First-principles data

Compound  Space group  Theory  Volume per atom [Å³/atom]  expt.
lanthanum bismuth oxide La3BiO6  No. 148  DFT (r2SCAN)  18.1  -
hexagonal magnesium boronitride  -  DFT (r2SCAN)  12.5  volume 12.46 Å³/atom (diffraction)
MnRuGa2  P4/mmm  DFT (r2SCAN)  13.7  -
thulium manganese oxide TmMn2O5  No. 55  r2SCAN+U  10.7  -
yttrium vanadium oxide Y2VO5  No. 15  hybrid DFT (HSE06)  14.1  -
C2H6S2  No. 14  r2SCAN+D4  11.6  -
YAsS4  No. 2  r2SCAN+rVV10  24.5  -
MgCo4(TeO3)4Cl2  No. 15  r2SCAN+U+rVV10  14.8  -